Compound  Symmetry  System  Method  Result  experiment
stannite-type Cu$_{2}$HgGeS$_{4}$  -  -  DFT (PBEsol)  cell parameter a 5.466 Å; unit-cell parameter c 10.45 Å  a = 5.49 Å
I4 Li3 Na1  Pm$\bar{3}$m  -  DFT (r2SCAN)  electron band mass 0.32 m_e  -
Co3 Mo1  Pm$\bar{3}$m  (111) slab, slab thickness = 8.2 Å  DFT (PBE)  theoretical electronic band gap 0.00 eV  -
C2 Nb1 Ta1  R$\bar{3}$m  (11$\bar{2}$0) slab, slab thickness = 4.7 Å  DFT (PBEsol)  workfunction 4.35 eV  -
Bi1 S1 Sb1 Te2  R3m  sheet, 1 layer thick  PBE+D3(BJ)  E$_{form}$ -0.19 eV per atom  -
L12 Co$_{3}$Al  -  -  DFT (PBEsol)  atomic volume 11.0 Å3/atom  -
ZnIn2Se4  I-4  Sn substituting for In (site 2 of 2), under -1% of biaxial strain in the (001) plane, 1 in 10  hybrid DFT (HSE06)  theoretical widest band gap in the vicinity of the Fermi level 1.129 eV; theoretical occupied-unoccupied gap 0.096 eV; largest single-site spin moment (m$_{max}$) 0.120 μB  undoped ZnIn2Se4 (defect chalcopyrite, I-4): band gap 1.82 eV (photoelectric)
Ge3 Ni2 Pt2 Si1  Pm  neutral Ge on the Ni site (GeNi) (next to 4 Ge, 4 Pt and 2 Si), 32-atom cell, μ$_{i}$ = μ$_{i}$(pure element)  DFT (r2SCAN)  E$_{f}$ 2.58 eV  -
ruthenium monoaluminide  P2$_{1}$3  (001) slab, slab thickness = 9.5 Å  DFT-LDA  workfunction 4.75 eV  -
Ni3 Pb1 S2 Sn1  R$\bar{3}$m  Ga incorporated on the Pb sublattice (GaPb), 1 out of 4  DFT (PBE)  substitutional energy -0.19 eV  -
Co1 Ni1 Si4  R$\bar{3}$m  Sn incorporated on the Si sublattice (SnSi) (10-fold site), 1 out of 16  DFT (PBE)  cell parameter a 3.853 Å; unit-cell parameter c 18.89 Å; average nearest-neighbor distance at the 10-coordinate dopant site 2.641 Å; lattice volume change on a per-atom basis 3.836 %  -
Hf1 N3 Zr2  P$\bar{3}$m1  -  DFT (PBEsol)  lowest optical phonon frequency at Γ (imaginary shown as negative) 127.3 1/cm  -